Simulation summary

Pb6MgSe7 (space group I4/mmm) (on the lattice of Pb6CdSe7) was studied in DFT-r2SCAN, where its calculated band gap equals 0.93 eV.
Within DFT (LDA), In4BAs5 (space group R3m) (on the lattice of In4BSb5) is found to have a calculated band gap of 0.00 eV.
Within DFT-HSE06, Ca2CdTeO6 (space group R3) is found to have a calculated band gap of 3.74 eV. As measured, Ca2CdTeO6 (P21/c) has a band gap of 3.9 eV (powder, diffuse reflectance).
Mo4Sn3PbO16 (space group R3) was studied in DFT-HSE06, where its calculated band gap equals 4.35 eV.
CaGa3Al4 (space group P4/mmm) (on the lattice of SrGa3Al4) was studied in HSE12, where its calculated band gap equals 0.00 eV.
AgAlO2 (space group P63/mmc) (+1.5% uniaxial strain along [1-100]) was studied in DD-RSH-CAM, where its calculated band gap equals 3.45 eV. Measurements on unstrained AgAlO2 (Pna21) find a band gap of 2.83 eV.
Within DFT-r2SCAN, AlB7N8 (space group P3m1) (+1% biaxial strain in the (0001) plane, other dimensions held) is found to have a calculated band gap of 4.00 eV.
GeSi5C2 (space group Pmm2) (+3.6% uniaxial strain along [100]) was studied in HISS (remark: doubtful), where its calculated band gap equals 0.45 eV.
AuRhS2 (space group R-3m) was studied in DFT-PBEsol, where its calculated band gap equals 0.65 eV.
La2Pd2GeAs (space group P-6m2) was studied in DFT-HSE06, where its calculated band gap equals 0.00 eV.
KScTe2 (space group P63/mmc) (on the lattice of RbScTe2) was studied in DFT-r2SCAN, where its calculated band gap equals 1.18 eV.
Within DFT-HSE06, InAlO3 (space group R3m) (+0.5% uniaxial strain along [11-20]) is found to have a calculated band gap of 3.89 eV.
Al5P3Se3 (space group Pmm2) was studied in DFT-HSE06, where its calculated band gap equals 1.71 eV.
ScBiO2I2 (space group P4mm) (on the lattice of YBiO2I2) was studied in HSE06+D3(BJ), where its calculated band gap equals 2.68 eV.
Within DSH, ordered LiGaS1.5Se0.5 (space group C2) is found to have a calculated band gap of 4.73 eV.
Within DFT-r2SCAN, SrSb2SnO6 (space group R3) (remark: doubtful) is found to have a calculated band gap of 3.62 eV.